{"formula": "GeSSe", "sg": "P3m1", "xc": "MACE-MPA-0+D3(BJ) (machine-learned potential)", "volume [Å³ per atom]": 20.4}
{"formula": "KNa3Se2", "sg": "P-4m2", "xc": "PBE", "volume [Å³ per atom]": 29.8}
{"formula": "ZrS2", "sg": "Pnma", "xc": "PBEsol", "volume [Å³ per atom]": 17.4}
{"formula": "Hf6CN5", "sg": "C2/m", "xc": "PBEsol", "volume [Å³ per atom]": 11.5}
{"formula": "Ga4P3N", "sg": "P-43m", "xc": "CHGNet 0.3.0 (machine-learned potential)", "volume [Å³ per atom]": 18.3}
{"formula": "NaYBi", "sg": "I4/mmm", "xc": "PBEsol", "volume [Å³ per atom]": 31.7}
{"formula": "zincblende BP", "sg": "F-43m", "xc": "LDA", "volume [Å³ per atom]": 11.3, "expt.": "volume = 11.77 Å³/atom (diffraction)"}
{"formula": "GaAlP2", "sg": "Pm", "xc": "MACE-MPA-0 (machine-learned potential)", "volume [Å³ per atom]": 20.8}
{"formula": "Si5Ge3", "sg": "P-43m", "xc": "PET-MAD-S 1.6 (machine-learned potential)", "volume [Å³ per atom]": 21.1}
{"formula": "PtNiGeSi", "sg": "P2_1/m", "xc": "PBE", "volume [Å³ per atom]": 14.6}
{"formula": "NbVSn2O8", "sg": "Immm", "xc": "LDA", "volume [Å³ per atom]": 11.5}
{"formula": "Hf2TaTiSi8", "sg": "Pm", "xc": "PBEsol", "volume [Å³ per atom]": 15.1}
{"formula": "NiAgAl3", "sg": "P3m1", "xc": "PBE", "volume [Å³ per atom]": 15.8}
{"formula": "InGaSe2", "sg": "R3m", "xc": "PBE+D3(BJ)", "volume [Å³ per atom]": 26.8}
{"formula": "AlGa2N3", "sg": "Imm2", "xc": "PBEsol", "volume [Å³ per atom]": 11.1}
{"formula": "MgScGaO4", "sg": "R3m", "xc": "PBEsol", "volume [Å³ per atom]": 11.2}